Simulation summary

At the r2SCAN+U+rVV10 level, Tl3MnBr5 (P63/mcm, no. 193) shows a max. atomic moment of 4.58 Bohr magnetons, a μ_0M of 0.00 T and a FM stabilisation energy against the most favourable competing order of -4 meV per magnetic atom.
At the r2SCAN level, VWOs (P-3m1, no. 164) shows a formation energy per atom of -0.13 eV atom⁻¹.
At the r2SCAN level, LiAu5O8 (P-4m2) shows a formation energy per atom of -0.32 eV atom⁻¹.
At the PBE level, CsK2As (P4/mmm, no. 123) shows a volumetric mass density of 1.54 g/cm³, an E_compound − E_competing phases of 102 meV atom⁻¹, an atomization energy per atom of 1.56 eV atom⁻¹ and a D(E_F) of 0.41 per eV per atom.
According to r2SCAN, HfMoSi (P-62m, no. 189) has a volumetric mass density of 10.18 g/cm³, an E_compound − E_competing phases of 81 meV atom⁻¹, an atomization energy per atom of 6.21 eV atom⁻¹ and a D(E_F) of 0.79 per eV per atom.
According to r2SCAN, KLi3PbO4 (P-1, no. 2) has an average volume per atom of 12.3 Å3/atom. In the lab, it shows a volume of 12.34 Å³/atom (diffraction).
At the HSE06 level, Zn2AlGe2As5 (C2, no. 5) shows a computed smallest direct gap of 1.25 eV.
According to PBE, Tm2Si2O7 (C2/m, no. 12) has a formation energy per atom of -3.25 eV atom⁻¹.
At the PBEsol level, antiperovskite Sm3SnC shows an energy to promote an f electron to empty band states (Hubbard-I limit) of 5.3 eV.
According to r2SCAN, SrBe2Ge2O7 (Pmn21) has a computed smallest direct gap of 4.97 eV.
At the PBE level, SrAu2O4 (I41/a) shows a volumetric mass density of 8.91 g/cm³, an E_compound − E_competing phases of -207 meV atom⁻¹ and an atomization energy per atom of 3.99 eV atom⁻¹.
According to r2SCAN, K2BaGe4 (R3m, no. 160) has a volumetric mass density of 3.62 g/cm³ and an atomization energy per atom of 3.12 eV atom⁻¹.
At the r2SCAN+rVV10 level, CoMnO3(OH) (P21, no. 4) shows a bulk modulus B_0 of 223 GPa.
At the r2SCANh level, LiScO2 (I41/amd, no. 141) shows a computed E_g of 5.49 eV.
At the r2SCAN+U+rVV10 level, FeOCl (P4/nmm, no. 129) shows a max. atomic moment of 3.85 Bohr magnetons, a μ_0M of 0.00 T and a FM stabilisation energy against the most favourable competing order of -149.8 meV per magnetic atom.
At the r2SCAN level, ordered BSe0.5S0.5 (R3m, no. 160) shows a formation energy per atom of -0.32 eV atom⁻¹.
At the HSE06 level, Tl2Hg3S4 (C2/c) shows a computed smallest direct gap of 2.38 eV.
According to r2SCAN, Sr2MnGe2 (Cmcm, no. 63) has a volumetric mass density of 4.78 g/cm³, an E_compound − E_competing phases of 18 meV atom⁻¹, an atomization energy per atom of 3.53 eV atom⁻¹ and a D(E_F) of 0.15 per eV per atom.
According to PBE, Gd2Si2B3 (Immm) has a volumetric mass density of 6.19 g/cm³, an E_compound − E_competing phases of 73 meV atom⁻¹, an atomization energy per atom of 5.61 eV atom⁻¹ and a D(E_F) of 0.45 per eV per atom.
According to r2SCAN+U, Na3Mn2OsO6 (C2/m, no. 12) has an average volume per atom of 11.3 Å3/atom.
At the r2SCAN level, Ba2CuFeO6 (P4/mmm, no. 123) shows a max. atomic moment of 2.68 Bohr magnetons, a μ_0M of 0.35 T, a spin polarization ratio at the Fermi energy (absolute value) of 56 % and a FM stabilisation energy against the most favourable competing order of 8.2 meV per magnetic atom.
According to PBE0, Tl2TiF6 (P-3m1, no. 164) has a formation energy per atom of -2.90 eV atom⁻¹.
According to r2SCAN, Cs10Cu9Br6Cl14 (Cmm2, no. 35) has a max. atomic moment of 0.48 Bohr magnetons, a μ_0M of 0.00 T and a FM stabilisation energy against the most favourable competing order of -10 meV per magnetic atom.
According to r2SCAN+rVV10, Cs2AuICl6 (P21/c, no. 14) has a computed smallest direct gap of 1.34 eV.
According to r2SCAN+U, Ca5Ti5Ge2F38 (P-1, no. 2) has a volumetric mass density of 2.83 g/cm³ and an E_compound − E_competing phases of 7 meV atom⁻¹.
At the PBE level, La2Pt9B6 (P6/mmm, no. 191) shows a max. atomic moment of 0.11 Bohr magnetons, a μ_0M of 0.02 T, a spin polarization ratio at the Fermi energy (absolute value) of 14 % and a FM stabilisation energy against the most favourable competing order of 8 meV per magnetic atom.
According to r2SCAN, Hf2OsTe2 (R-3m, no. 166) has a total magnetic moment per atom of 0.00 μ_B/atom.
At the PBE level, K3CuO2 (P42/mnm, no. 136) shows an average volume per atom of 22.0 Å3/atom.
At the r2SCAN level, Zn2SiS4 (I-42m, no. 121) shows a volumetric mass density of 3.29 g/cm³ and an E_compound − E_competing phases of 3 meV atom⁻¹.
According to r2SCAN, Mn2Fe2Co3Ni (P4/mmm) has a −ΔE_rxn for F2 uptake of 8.16 eV per molecule and a gravimetric F2 uptake in the first step of 11.1 %.
According to r2SCAN+rVV10, K3BeH5 (Pnma, no. 62) has a total magnetic moment per atom of 0.00 μ_B/atom.
At the r2SCAN level, ordered CaCd1.5Zn0.5 (P63/mmc, no. 194) shows a formation energy per atom of -0.33 eV atom⁻¹.